DFT results

Formula  Symmetry  Case  Method  Computed band gap [eV]  experiment
Cl2 O8 Sr1  C2/m, #12  -  DFT-HSE06  7.50  -
Ni1 Sc1 Si3  Cmmm, #65  -  DFT-PBE  0.00  -
Hg1 Pb5  P-62m, #189  -  DFT-r2SCAN  0.00  -
Li2 Ni1 O4 Tc1  P2/m, #10  -  r2SCAN+U  1.34  -
β-Ga<sub>2</sub>Se<sub>3</sub>  Cc, #9  -  QSGW  2.90  band gap 1.98 eV (β, 300 K, electrical)
Hg1 O1  I4<sub>1</sub>md, #109  -  r2SCAN+rVV10  0.00  Hg1 O1 (Pnma): band gap 2.19 eV (powder, photoconductivity)
Br8 Ge2 Sn3  P-3m1, #164  -  r2SCAN+rVV10  0.00  -
half-Heusler HfPtSn  -  -  DFT-HSE06  1.23  -
Lu2 O6 Zn1 Zr1  P-4m2, #115  -  DFT-HSE06  3.91  -
Bi2 Te5 Th3  I-43m, #217  -  r2SCAN+rVV10  0.00  -
CoMnF4  I41md  -  r2SCAN+U+rVV10  3.36  -
Fe1 Li1 Si1  Pmmn, #59  ISPIN = 1  DFT-r2SCAN  0.00  -
BeC2N4H2  Cc  -  DFT-PBE  4.24  -
L12 TiAl3  Pm-3m  -  DFT-r2SCAN  0.00  TiAl3 (phase not stated): band gap 0 eV (metallic, no gap)
C2 Cu1 N2 Tl1  P2<sub>1</sub>/c, #14  -  DFT-HSE06  3.17  -
H1 Lu2 Nb1 O6  P-1, #2  -  DD-r2SCANH with spin-orbit coupling  5.92  -
Gd2 Si2 Zn1  P4/mbm, #127  -  DFT-r2SCAN  0.00  -
Al1 Li1 Si1  F-43m, #216  -  DFT-r2SCAN  0.32  -
NaLi2AuO2  Ibam  -  HSE06+D3  2.23  -
CsK2Na2Lu5O10  R-3m  -  r2SCANh  3.77  -
Cl1 I3 Pt1  P-1, #2  -  DFT-HSE06  0.98  -
K3 S4 Sb1  I-43m, #217  -  DFT-HSE06  3.37  -
Cu2 Mn3 Na2 O10  C2/m, #12  -  r2SCAN+U  1.02  -
BaCdGa4O8  Imm2  -  DFT-HSE06  4.03  -
CdCl2-type CoCl<sub>2</sub>  -  -  DFT-HSE06  4.16  optical gap 3.35 eV (single crystal, charge-transfer absorption edge)
Cs1 F6 Sb1  F-43m, #216  -  DFT-HSE06  8.18  -
chalcopyrite ZnSiP<sub>2</sub>  I-42d, #122  -  DFT-HSE06  1.97  band gap 2.07 eV (chalcopyrite, 298 K, pseudodirect, possibly indirect)
Na2H(BH4)  Pc  -  DFT-HSE06  5.29  -
Cs1 I3 Sr1  Cmcm, #63  -  r2SCAN+rVV10  4.18  -
InSnBr3  R3c  -  DD-RSH-CAM with spin-orbit coupling  3.71  -
Cs1 Rb1 Te1  Pnma, #62  -  DFT-HSE06  2.45  -
K3NiSiO5  C2/m  -  DFT-r2SCAN  0.72  -